DFT results

* Pd6Pt (C2/m): r²SCAN Θ_D (elastic) 253.4 K
* Li8In (I4/mmm), in the unit cell of Li8Ag: SCAN (remark: doubtful: the k-mesh, or the interpolation on it, may be too coarse) electronic DOS in a window of about ±0.2 eV centered on the Fermi energy 0.371 states/eV per atom
* rock-salt SnS (Fm-3m), at 1.5 GPa: LC-ωPBE V/N 23.1 Å³ per atom; vs lab value: SnS (Fm-3m) at ambient pressure: volume 24.39 Å³/atom (diffraction)
* Mg4SSe3 (Pmm2): HSE06 V/N 25.4 Å³ per atom
* Hf3V2C4N (R3m): PBEsol+DMFT largest persistent d-electron local moment in the paramagnet 0.319 μ_B, largest instantaneous d-electron local moment 1.807 μ_B, quasiparticle mass renormalization 1.265
* ZnSnBi2 (Pmmn), +2% uniaxial strain parallel to [001]: r²SCAN longest Zn–X distance (X = first-shell neighbor) 3.366 Å, strain averaged over the two transverse directions -0.806 %
* In3BAs4 (Amm2): MACE-MPA-0 (machine-learned potential) ΔH_f 0.03 eV/atom
* CdCN2 (R-3m), strained +2.4% in shear between [11-20] and [0001]: HSE06 avg. NN distance r_NN 1.515 Å, shortest N–X distance (X in the first shell) 1.226 Å, longest N–X distance (X = first-shell neighbor) 1.226 Å